First-principles data

HSE06 gives CaZn2F6 (P-31m) a computed least direct gap of 7.54 eV.
HSE06 gives LiBa3Ti5Ta3O21 (Cmc21) a computed least direct gap of 3.86 eV.
HSE06 gives Cu2CdSnTeSe3 (Cm, No. 8) a computed least direct gap of 0.64 eV, a computed band gap with spin-orbit coupling of 0.54 eV, a density of 5.73 g/cm³ and an energy above competing phases of 10 meV/atom.
HSE06 gives Sr3(SH)4S (P-3m1, No. 164) a computed least direct gap of 4.54 eV and a computed band gap with spin-orbit coupling of 4.09 eV.
HSE06 gives NaMgBO3 (C2/c) a computed least direct gap of 5.54 eV, a density of 2.94 g/cm³ and an energy above competing phases of 3 meV/atom.
HSE06 predicts that Ba3In2O5Cl2 (I4/mmm, No. 139) has a computed least direct gap of 3.97 eV.
HSE06 predicts that NaLa(SO4)2 (P-1, No. 2) has a computed least direct gap of 7.62 eV.
HSE06+D3 predicts that SnSe (Pnma) has a computed least direct gap of 0.91 eV, a density of 6.51 g/cm³ and an energy above competing phases of -120 meV/atom. Experimentally, it has a smallest direct gap of 1.06 eV (orthorhombic layered, single crystal, 300 K, spectroscopic ellipsometry) and a density of 6.18 g/cm³ (orthorhombic distorted rock salt, 300 K).
HSE06 gives TiSn2O4 (P42/mbc, No. 135) a computed least direct gap of 2.00 eV and a computed band gap with spin-orbit coupling of 1.95 eV. In experiments on TiSn2O4 (P42/mbc), the optical gap is 1.5 eV (roughly, the onset of the photovoltage, at an unstated temperature, by surface photovoltage spectroscopy, on a powder) and the band gap is 1.5 eV (powder, surface photovoltage spectroscopy).
HSE06 gives spinel CdAl2O4 a computed least direct gap of 4.49 eV and a computed band gap with spin-orbit coupling of 4.49 eV.
HSE06 predicts that SrSiTeO6 (P312, No. 149) has a computed least direct gap of 5.76 eV, a density of 4.89 g/cm³ and an energy above competing phases of 14 meV/atom.
r2SCANh predicts that alpha-Ga4GeO8 has a computed least direct gap of 4.12 eV, a computed band gap with spin-orbit coupling of 4.10 eV, a density of 5.70 g/cm³ and an energy above competing phases of 2 meV/atom.
HSE06 predicts that MgIn2Se2S2 (R-3m, No. 166) has a computed least direct gap of 2.13 eV.
HSE06 predicts that CuIn5Te8 (P-42m, No. 111) has a computed least direct gap of 1.09 eV. Measurements on CuIn5Te8 (alloy, I-42m) find a band gap of 0.94 eV (UV-vis absorption).
HSE06 gives Ca3Ge2O7 (Cmc21, No. 36) a computed least direct gap of 4.66 eV and a computed band gap with spin-orbit coupling of 4.53 eV.
HSE06 predicts that InGa2AlO6 (C2/c) has a computed least direct gap of 3.92 eV, a density of 5.69 g/cm³ and an energy above competing phases of 39 meV/atom.
r2SCAN+U gives Bi2NiO6 (P-31m, No. 162) a computed least direct gap of 0.52 eV.
rev-vdW-DF2 predicts that Sr2Ga2S5 (P-3m1, No. 164) has a computed least direct gap of 0.33 eV.
HSE06+D3 gives CsBrF4 (Immm) a computed least direct gap of 5.36 eV, a computed band gap with spin-orbit coupling of 5.34 eV, a density of 4.08 g/cm³ and an energy above competing phases of -67 meV/atom.
HSE06 gives KReO4 (I41/a, No. 88) a computed least direct gap of 5.87 eV, a density of 4.50 g/cm³ and an energy above competing phases of -207 meV/atom. As measured, it has a density of 4.68 g/cm³ (tetragonal).
HSE06 predicts that Li2BaGeS4 (I-42m) has a computed least direct gap of 3.25 eV, a computed band gap with spin-orbit coupling of 3.25 eV, a density of 3.25 g/cm³ and an energy above competing phases of -23 meV/atom. Measurements on Li2BaGeS4 (I-42m) find a band gap of 3.66 eV (tetragonal) and a density of 3.303 g/cm³ (tetragonal, X-ray density).
HSE06 gives Nd3TmO6 (R-3, No. 148) (remark: 4f levels left out) a computed least direct gap of 5.57 eV and a computed band gap with spin-orbit coupling of 5.51 eV.
HSE06 gives zinc-blende BePo (F-43m) a computed least direct gap of 2.44 eV and a computed band gap with spin-orbit coupling of 1.41 eV.
HSE06 predicts that CdIn4As4Se (R3m, No. 160) has a computed least direct gap of 0.37 eV and a computed band gap with spin-orbit coupling of 0.24 eV.
HSE06 gives AgHg2InTe4 (I-42m, No. 121) a computed least direct gap of 0.47 eV.
HSE06 predicts that BiSe2 (C2/m, No. 12) has a computed least direct gap of 1.22 eV.
HSE06 predicts that Al2GeTe (I-42d, No. 122) has a computed least direct gap of 1.63 eV.
HSE06 gives Zn4B6O12Se (I-43m) a computed least direct gap of 6.20 eV and a computed band gap with spin-orbit coupling of 6.14 eV. Measurements on Zn4B6O12Se (I-43m) find a band gap of 4.42 eV (optical).
HSE06 predicts that Y2Te3 (Fddd) has a computed least direct gap of 1.17 eV and a computed band gap with spin-orbit coupling of 0.85 eV.
HSE06 predicts that K3Ag(SCN)4 (P21/c, No. 14) has a computed least direct gap of 4.83 eV.
HSE06 predicts that Rb5AgI4 (I4/mmm) has a computed least direct gap of 2.25 eV.
r2SCAN+rVV10 predicts that MgZn2P2 (P-3m1, No. 164) has a computed least direct gap of 1.73 eV.